{"compound": "Pb5CdS6", "space_group": "C2/m", "method": "WC", "remark": "doubtful: it includes the strain energy of another functional's geometry", "heat of formation [eV per atom]": -0.61}
{"compound": "ordered MoSe₁.₅Te₀.₅", "space_group": "P3m1", "system": "biaxially strained by -0.75% in the (0001) plane", "method": "LDA", "harmonic mean of the directional hole effective masses [m_0]": 1.357, "strain energy [meV atom⁻¹]": 1.715, "average in-plane stress (tensile positive) [GPa]": -1.667}
{"compound": "LiNbO3-type LiTaO₃", "method": "r2SCAN", "G_H [GPa]": 92.97, "isotropic Young's modulus in the Voigt–Reuss–Hill (VRH) scheme [GPa]": 226.4, "elastic stiffness coefficient c11 [GPa]": 241.5, "elastic stiffness coefficient c12 [GPa]": 53.35, "elastic stiffness coefficient c13 [GPa]": 84.85, "elastic stiffness coefficient c33 [GPa]": 285.3, "expt.": "shear modulus 92.02 GPa (trigonal, 298 K, Hill average of single-crystal elastic constants), Young's modulus 200 GPa (approximate value), C11 233 GPa (single crystal, 298 K, constant field), C12 47 GPa (single crystal, 298 K, constant field), C13 80 GPa (trigonal, single crystal, constant electric field), C33 271 GPa (single crystal, 298 K, constant field)"}
{"compound": "ordered Sn₀.₅Ge₀.₅O", "space_group": "P4/nmm", "method": "rev-vdW-DF2", "calculated lowest direct band-gap energy E_dir [eV]": 0.865}
{"compound": "InGaS3", "space_group": "R32", "method": "PBE", "a [Å]": 6.450, "c lattice constant [Å]": 17.30, "mass density [g/cm3]": 4.486, "mean nearest-neighbour distance [Å]": 2.511}
{"compound": "ordered ZnS₀.₆Se₀.₄", "space_group": "R3m", "method": "LDA", "volume per atom [A^3/atom]": 20.2}
{"compound": "MgAl₂HfO₆", "space_group": "P4/mmm", "method": "r2SCAN", "heat of formation [eV per atom]": -2.91}
{"compound": "ZrTi2PdSi4", "space_group": "Pm", "method": "PET-OMat-S (machine-learned potential)", "volume per atom [A^3/atom]": 15.9}
{"compound": "antifluorite Li₂Te", "space_group": "Fm3̄m", "system": "under 1.5 GPa", "method": "r2SCAN", "CBM effective mass [m_0]": 0.34}
{"compound": "TiMoSi4", "space_group": "P2/c", "method": "r²SCAN+rVV10", "calculated band gap [eV]": 0.00}
{"compound": "ZrVSb₂Cl₂", "system": "sheet", "method": "WC", "DOS near E_F (about ±0.2 eV) [states/eV per atom]": 0.587}
{"compound": "K5CuSe3", "space_group": "P-62m", "method": "MS2", "CBM effective mass [m_0]": 0.29}
{"compound": "CoNi₄Al₅", "space_group": "P4/mmm", "system": "uniaxial strain ε = -1% along [100]", "method": "PBEsol", "c lattice constant [Å]": 14.44, "mass density [g/cm3]": 6.135, "mean nearest-neighbour distance [Å]": 2.467, "smallest first-neighbour distance of aluminum [Å]": 2.456, "largest Al–ligand distance in the first coordination shell [Å]": 2.476, "avg. transverse strain ε_T [%]": 0.356}
{"compound": "CsSrF₃", "space_group": "Pm3̄m", "method": "PBE", "frequency of the lowest Γ-point optical mode (negative values denote imaginary frequencies) [cm^-1]": 31.43}
{"compound": "MgCdZnSe₃", "space_group": "P3m1", "method": "GW (G0W0@PBE)", "calculated band gap [eV]": 2.00}
{"compound": "ordered CdS₀.₆Se₀.₄", "space_group": "R3m", "system": "ε_biax = +2% in the (0001) plane, all other strains zero", "method": "PET-OMAD-S+D3(BJ) (machine-learned potential)", "remark": "without LO-TO splitting", "highest Γ-point phonon frequency [cm^-1]": 286}
{"compound": "ordered Ta₀.₅Nb₀.₅B", "space_group": "Cc", "method": "PBEsol", "mass density [g/cm3]": 11.01, "mean nearest-neighbour distance [Å]": 2.134, "a [Å]": 9.258, "lattice parameter b [Å]": 6.295, "c lattice constant [Å]": 6.542, "β (conventional cell) [deg]": 110.7}
{"compound": "InGaAl2P4", "space_group": "R3m", "method": "PBEsol", "a [Å]": 3.931, "c lattice constant [Å]": 38.64, "mass density [g/cm3]": 3.491, "mean nearest-neighbour distance [Å]": 2.380, "smallest first-neighbour distance of aluminum [Å]": 2.350, "largest Al–ligand distance in the first coordination shell [Å]": 2.392}
{"compound": "In₂AlN₂As", "space_group": "P3m1", "method": "PET-OMat-S (machine-learned potential)", "heat of formation [eV per atom]": -0.10}
{"compound": "AlB2N3", "space_group": "P63mc", "system": "-0.5% biaxial strain in the (0001) plane", "method": "PBEsol", "strain energy [meV atom⁻¹]": 0.840, "average in-plane stress (tensile positive) [GPa]": -3.516}
{"compound": "CrTiZrN₃", "space_group": "Imm2", "system": "biaxially strained by +2% in the (001) plane", "method": "PBE", "a [Å]": 3.135, "lattice parameter b [Å]": 4.484, "c lattice constant [Å]": 9.026, "mass density [g/cm3]": 6.101, "mean nearest-neighbour distance [Å]": 2.128, "smallest first-neighbour distance of chromium [Å]": 2.093}
{"compound": "Ti8BiO7", "space_group": "Cmmm", "system": "+2.4% biaxial strain in the (001) plane", "method": "MACE-MPA-0 (machine-learned potential)", "volume per atom [A^3/atom]": 13.1}
{"compound": "baddeleyite-type TaNO", "system": "uniaxial strain ε = -1.2% along [001]", "method": "CHGNet 0.3.0 (machine-learned potential)", "strain energy [meV atom⁻¹]": 1.074, "σ (uniaxial, tension positive) [GPa]": -2.734}
{"compound": "Bi₂Pd", "space_group": "I4/mmm", "method": "PBE+D3(BJ)", "DOS near E_F (about ±0.2 eV) [states/eV per atom]": 0.417, "average Fermi velocity [10⁵ m/s]": 8.800, "energy difference ΔE with respect to the C2/m phase [meV atom⁻¹]": 14.05}
{"compound": "MgCd2Se3", "space_group": "P21", "system": "-0.5% uniaxial strain along [010]", "method": "HSE03", "calculated band gap [eV]": 2.01}
{"compound": "BaPt₂S₃", "space_group": "P4₁2₁2", "system": "biaxially strained by -1.6% in the (001) plane", "method": "PET-OMAD-S (machine-learned potential)", "volume per atom [A^3/atom]": 22.9, "expt.": "unstrained BaPt2S3 (P41212): volume 23.55 Å³/atom (diffraction)"}
{"compound": "MgZnHgTe₃", "space_group": "Imm2", "system": "biaxially strained by +2% in the (001) plane", "method": "SevenNet-l3i5+D3(BJ) (machine-learned potential)", "strain energy [meV atom⁻¹]": 2.698, "average in-plane stress (tensile positive) [GPa]": 0.661}
{"compound": "Cu₂AuCl₃", "space_group": "P3̄m1", "method": "PET-OMAD-S (machine-learned potential)", "remark": "without LO-TO splitting", "highest Γ-point phonon frequency [cm^-1]": 211}
{"compound": "ordered HfGe₀.₅Si₀.₅O₄", "space_group": "Pm", "system": "cell parameters taken from Hf₂SnSiO₈", "method": "PBEsol", "mean nearest-neighbour distance [Å]": 1.935, "Ge-site bond length averaged over the 6 nearest neighbours [Å]": 1.974}
{"compound": "Ac₃Ge", "space_group": "P6₃/mmc", "system": "cell parameters taken from Ac₃Si", "method": "PBEsol", "calculated band gap [eV]": 0.00}
{"compound": "CdHg₂Te₃", "space_group": "P3m1", "method": "PBEsol", "mean nearest-neighbour distance [Å]": 2.821, "a [Å]": 4.614, "c lattice constant [Å]": 11.28, "Te-site bond length averaged over the 4 nearest neighbours [Å]": 2.824}
{"compound": "SnPb₄SSe₄", "space_group": "I4mm", "system": "uniaxial strain ε = -0.5% along [100]", "method": "rev-vdW-DF2", "volume per atom [A^3/atom]": 28.4}